According to PBE+D3(BJ), Zn₄S₃O (No. 8) (+2.4% isotropic strain within the (010) plane) has a m_h* (harmonic average over directions) of 0.354 m₀, a strain energy of 8.595 meV/atom and a direction-averaged in-plane stress σ_ip (positive for tension) of 3.366 GPa. According to PBE, LiCu3In2 (P63/mmc) has an atomic volume of 19 Å^3/atom. According to r2SCAN, Sn₃ReS₈ (No. 187) (remark: doubtful: it includes the strain energy of another functional's geometry) has an E_f of -0.2 eV atom⁻¹. At the PET-MAD-S 1.6 (machine-learned potential) level, lithium indium telluride (No. 156) shows a Hill-averaged shear modulus G_H of 8.99 GPa, a Young's modulus (Voigt–Reuss–Hill average) of 23.94 GPa, a C11 of 44.46 GPa, a C12 of 20.79 GPa, a C13 of 11.67 GPa and a C33 of 38.37 GPa. According to r2SCAN, tetragonal BTO (No. 99) (-0.5% [100] uniaxial strain) has an atomic volume of 13 Å^3/atom. In experiments on unstrained BaTiO3 (P4mm), the volume is 12.86 Å³/atom (diffraction). At the PBE level, V6PN2 (P-31m) shows a near-Fermi-level density of states (DOS, window half-width ≈ 0.2 eV) of 0.718 states/eV per atom. According to RPBE, Pt₃PdGeSi₃ (No. 6) has a near-Fermi-level density of states (DOS, window half-width ≈ 0.2 eV) of 0.265 states/eV per atom. At the r2SCAN level, LuGa2AlS6 (R3) shows an atomic volume of 20 Å^3/atom.